HSE06 gives the thallium strontium zinc oxide Tl₂Sr₁₁Zn₂₃O₃₆ (space group P1, #1) a ΔHf of -1.79 eV/atom. r2SCAN+rVV10 predicts that Sr8Pd (space group Fm-3m) has a ΔHf of -0.16 eV/atom. HSE06 predicts that the silver copper gallium oxide AgCu₂Ga₃O₆ (space group P6₃/mmc, #194) has a ΔHf of -1.38 eV/atom. r2SCAN gives kappa-NiMo₄Hf₉ a ΔHf of -0.18 eV/atom. In experiments on Ge3N4 (phase not stated), the formation enthalpy is -65.3 kJ/mol (298 K). r2SCAN+rVV10 gives Ge₃N₄ (space group P31c, #159) a ΔHf of -0.23 eV/atom. r2SCAN predicts that the zinc beryllium selenide ZnBeSe₂ (space group Pmc2₁, #26) has a ΔHf of -0.87 eV/atom. r2SCAN+rVV10 gives Pt₂AsP₃ (space group R3̄, #148) a ΔHf of -0.72 eV/atom. In experiments on BiF3 (Pnma), the formation enthalpy is -899.6 kJ/mol (solution calorimetry). r2SCAN predicts that β-BiF₃ has a ΔHf of -2.62 eV/atom. r2SCAN gives intermetallic Ti₂Cu₄Pb (space group Cmcm, #63) a ΔHf of 0.06 eV/atom. r2SCAN predicts that the barium iridium oxide Ba₃IrO₆ (space group P2₁/c, #14) has a ΔHf of -2.25 eV/atom. r2SCAN+rVV10 gives HfAgRbTe₂S (space group P2₁/m, #11) a ΔHf of -1.12 eV/atom. r2SCAN predicts that the cobalt nickel phosphide Co₂Ni₃P₃ (space group I4/mmm, #139) has a ΔHf of -0.48 eV/atom. r2SCAN gives the yttrium nickel germanide YNiGe (space group P6₃/mmc, #194) a ΔHf of -0.80 eV/atom. r2SCAN predicts that InGaN2 (space group P-4m2) has a ΔHf of -0.32 eV/atom. r2SCAN gives the mercury gallium oxide HgGaO₂ (space group C2/m, #12) a ΔHf of -1.39 eV/atom. r2SCAN predicts that NaWO3F (space group Cmc21) has a ΔHf of -2.55 eV/atom.